Simulation summary

When ScZrCoZn (space group P4mm) is calculated with r2SCAN meta-GGA, the lattice constant a is 3.247 Å, the lattice constant c is 6.582 Å, the density is 6.235 g/cm³, the mean distance to the nearest neighbour is 2.791 Å and the mean distance from Co to its 8 nearest neighbours is 2.775 Å.

We ran DFT (PBEsol) on La2B3C (space group Imm2) and found that its volume is 12.4 Å³/atom.

We ran MACE-MPA-0+D3(BJ) (machine-learned potential) on In2MgCu2Se5 (space group Cm) and found that its volume is 24.7 Å³/atom.

When AgAlSeS (space group I212121) is calculated with PET-OMAD-S (machine-learned potential), the volume is 22.3 Å³/atom.

When BiHBr2 (space group P63/mmc) is calculated with rVV10, the volume is 24.3 Å³/atom.

Measurements on ZnMgO2 (alloy, P63mc) find a band gap of 4.5 eV (film). We ran HSE06 hybrid DFT on ZnMgO2 (space group P4/nmm) and found that its computed band gap is 3.72 eV.

As measured, unstrained Nb2MgO6 (Pbcn) has an optical gap of 4.2 eV (single crystal, 15 K, optical absorption edge). When Nb2MgO6 (space group C2/m) (in the MgV2O6 lattice) is calculated with WC, the computed smallest direct gap is 4.047 eV.

We ran PET-MAD-S 1.6 (machine-learned potential) on Zn2Ba2AsSbF2 (space group P4mm) and found that its volume is 22.8 Å³/atom.

In experiments on NbCrSr2O6 (Fm-3m) at ambient pressure, the band gap is 2.36 eV (diffuse reflectance). We ran WC on NbCrSr2O6 (space group C2/m) (pressurized to 6 GPa) (remark: not the ground state) and found that its computed band gap is 0.57 eV.

We ran DFT-LDA on Bi2Ga2In3 (space group C2/m) and found that its volume is 25.9 Å³/atom.

We ran DFT (PBEsol) on Mg2SeTe (space group P3m1) and found that its computed band gap is 1.70 eV.

We ran DFT (PBEsol) on Ni6Ru3WMo2 (space group C2/m) (biaxially strained by -2.4% in the (001) plane) and found that its density of states within about 0.4 eV of the Fermi level is 0.859 states/eV per atom, its energy relative to the unstrained cell is 27.12 meV/atom and its mean in-plane stress, positive in tension is -15.39 GPa.